We ran GFN1-xTB (tight binding) on WZ gallium(III) arsenide (-1.5% (11-20) biaxial strain) and found that its volume is 24 Å³/atom. In experiments on unstrained GaAs (F-43m), the volume is 22.59 Å³/atom (diffraction).

We ran DFT-r2SCAN on trigonal InAl$_{3}$B$_{2}$Sb$_{6}$ [P3m1] and found that its volume is 26 Å³/atom.

We ran DFT-PBEsol on orthorhombic Hg$_{2}$ZnSeTe$_{2}$ [Imm2] and found that its volume is 30 Å³/atom.

When orthorhombic CdB$_{2}$O$_{4}$ (cadmium metaborate) [Cccm] is calculated with SCAN+rVV10, the volume is 9 Å³/atom.

We ran DFT-r2SCAN on monoclinic Rb$_{2}$ZrCl$_{2}$I$_{4}$ [C2/m] (+0.5% (001) biaxial strain) and found that its volume is 39 Å³/atom.

We ran DFT-PBEsol on tetragonal Ca$_{5}$S$_{4}$Se [I4/mmm] and found that its volume is 23 Å³/atom.

We ran DFT-PBEsol on trigonal BaPtBiO$_{6}$ (barium platinum bismuth oxide) [P312] (+1% [11-20] uniaxial strain) and found that its volume is 16 Å³/atom.

When orthorhombic SnSi$_{3}$ (tin silicide) [Pmmn] (-2.25% (010) biaxial strain) is calculated with DFT-PBEsol, the volume is 23 Å³/atom.

When tetragonal Ge$_{3}$Si$_{5}$ [P-4m2] is calculated with PET-OMat-S (machine-learned potential), the volume is 22 Å³/atom.

When orthorhombic TiNb$_{2}$RuN$_{4}$ (titanium niobium ruthenium nitride) [Pmm2] is calculated with DFT-PBEsol, the volume is 11 Å³/atom.

We ran DFT-PBEsol on trigonal La$_{3}$Te$_{2}$S [P-3m1] (pressurized to 6 GPa) and found that its volume is 28 Å³/atom.

We ran DFT-r2SCAN on hexagonal FrLuTe$_{2}$ (francium lutetium telluride) [P6$_{3}$/mmc] and found that its volume is 39 Å³/atom.

We ran DFT-PBEsol on tetragonal MgZnO$_{2}$ (magnesium zinc oxide) [P-4m2] (pressurized to 10 GPa) and found that its volume is 11 Å³/atom.

We ran DFT-PBEsol on XA-type Fe$_{2}$CoSi and found that its volume is 11 Å³/atom.

When orthorhombic intermetallic Hf$_{3}$ZrV$_{4}$Sn$_{4}$ [Amm2] is calculated with SevenNet-0 (machine-learned potential) (remark: doubtful: it relaxed to a cell whose proportions differ from the given one's by over 8%), the volume is 20 Å³/atom.

We ran r²SCAN-L on hexagonal AlP (aluminium phosphide) [P-6m2] and found that its volume is 17 Å³/atom.

We ran vdW-DF2 on trigonal In$_{4}$P$_{2}$AsSb [P3m1] and found that its volume is 32 Å³/atom.

We ran DFT-HSE06 on tetragonal Y$_{2}$BiO$_{2}$ (yttrium bismuth oxide) [I4/mmm] and found that its volume is 20 Å³/atom.

When rock-salt SrSe [Fm-3m] is calculated with DFT-PBEsol, the volume is 30 Å³/atom. In experiments on it, the volume is 30.23 Å³/atom (diffraction).

When hexagonal intermetallic ScCuIn [P6$_{3}$/mmc] is calculated with r²SCAN+SOC, the volume is 19 Å³/atom.

When tetragonal intermetallic NiCu$_{2}$In [P4/mmm] is calculated with DFT-PBEsol, the volume is 13 Å³/atom.

We ran PET-OMat-S+D3(BJ) (machine-learned potential) on 2H-tin(IV) sulfide [P-3m1] (+0.8% [11-20] uniaxial strain) and found that its volume is 23 Å³/atom.

We ran SevenNet-l3i5 (machine-learned potential) on tetragonal intermetallic Mg$_{2}$Pt [I4/mcm] and found that its volume is 19 Å³/atom.

When orthorhombic Li$_{2}$SiS$_{3}$ [Cmc2$_{1}$] (pressurized to 2 GPa) is calculated with DFT-PBEsol, the volume is 18 Å³/atom.